First-principles data

NaTaF6 in P42/mcm by DD-r²SCANH → calculated band gap 12.09 eV
BaRhSO6 in P312, shear strain of +0.75% between the [0001] and [11-20] directions by DFT-HSE06 (remark: doubtful: the cells may differ in a second way, such as a distortion that only some of them made, so their differences needn't come from the stated change) → calculated band gap 1.54 eV
LiMgAsO4 in I-4 by HSEsol → calculated band gap 5.92 eV
AuRhO2 in R-3m, shear strain of +3.6% between the [1-100] and [0001] directions by SCAN0 → calculated band gap 2.56 eV
H2Mn2O3 in P-3m1 by PBEsol+DMFT (remark: not the ground state) → calculated band gap 3.24 eV
PdS2 in Pnnm by TM → calculated band gap 0.00 eV; vs measured: PdS2 (Pbca): band gap = 0.7 eV
Ca3SnF2 in Cmcm, at 1.5 GPa by N12-SX → calculated band gap 1.40 eV
Ca3Ag2Ga in P4/mmm by HISS → calculated band gap 0.00 eV
Ag7Zr6F31 in R-3, -1% uniaxial strain along [11-20] by DFT-HSE06 → calculated band gap 4.87 eV
La2Pd2Tl in P4/mbm by DFT-HSE06 → calculated band gap 0.00 eV
NbIr2Co in Cmcm by DFT-HSE06 → calculated band gap 0.00 eV
MgCdBe2Se4 in P3m1 by DFT-HSE06 → calculated band gap 2.57 eV
PdCoNiSi6 in Imm2 by DFT-r2SCAN → calculated band gap 0.00 eV
BaHg2 in Imma by r²SCAN+SOC → calculated band gap 0.00 eV
Cu2CdGeSeS3 in Cm, Cm site ordering, fraction of unlike pairs = 50% by BLYP (remark: doubtful: the gap is so narrow that the bands may be crossed or inverted) → calculated band gap 0.13 eV
Ti3MoCo2Si3 in Amm2 by DFT-PBEsol → calculated band gap 0.00 eV
Zn3SiO in Imma by DFT-r2SCAN → calculated band gap 0.00 eV
LuScGe2O7 in C2 by revTPSS → calculated band gap 4.19 eV
Cs2NaLaF6 in I4/m by DD-PBE0 → calculated band gap 11.52 eV
HgCdSeTe in P3m1, +2.4% uniaxial strain along [1-100], other dimensions held by DFT-HSE06 → calculated band gap 0.15 eV
Pb2TaNbO7 in Amm2 by DFT-HSE06 → calculated band gap 3.30 eV
CAl4F6O in R3m by HSE06+D3(BJ) → calculated band gap 3.61 eV
Pd6SbTe2 in I4mm, under biaxial strain of +1% in the (001) plane by MS-PBEl → calculated band gap 0.00 eV
Fe5Pt4Mn in P4/mmm by DFT-PBEsol → calculated band gap 0.00 eV
Ni5GaP in P4/mmm, +2% biaxial strain in (100), no Poisson relaxation by HSE03 → calculated band gap 0.00 eV
LiCaLuF6 in P3, ε_[1-100] = +1.6%, uniaxial by DFT-HSE06 → calculated band gap 10.20 eV
CoInSn in F-43m by DFT-r2SCAN → calculated band gap 0.00 eV
La6FeCoSn2 in I4mm, ε = -3% along [100], all other strain components zero by DFT-PBEsol → calculated band gap 0.00 eV
Ba2SrFe3O9 in P-3m1, shear strain of +2.25% between the [11-20] and [1-100] directions by HISS → calculated band gap 0.00 eV
HfZrVS6 in Cm, FM ordering by r²SCAN+D3(BJ) → calculated band gap 0.00 eV
TaRu in Cmcm, on the lattice of TaCu by DFT (LDA) → calculated band gap 0.00 eV
Sr2Cu2ZrSe5 in C2/m, ε_[010] = +3%, uniaxial by DFT-HSE06 → calculated band gap 0.75 eV